Simulation summary

compound  space group  theory  mean atomic volume [Å3/atom]  experiment
KInBr3  R-3  optB86b-vdW  36  -
hexagonal CdS  -  HSE06+D3  25  volume 25.12 Å³/atom (diffraction)
Dy2AuAl6Si4  R-3m  DFT-r2SCAN  19  volume 19.61 Å³/atom (293 K, diffraction)
KPd3Si2  Imma  DFT-r2SCAN  18  -
Ba2NI  R-3m  r2SCAN+rVV10  31  -
ordered In0.5Ga0.5Br2  Pnna  r2SCAN+rVV10  33  -
rocksalt ScAs  -  r2SCAN+rVV10  20  volume 20.39 Å³/atom (diffraction)
BePO2N  Cc  r2SCAN+rVV10  10  -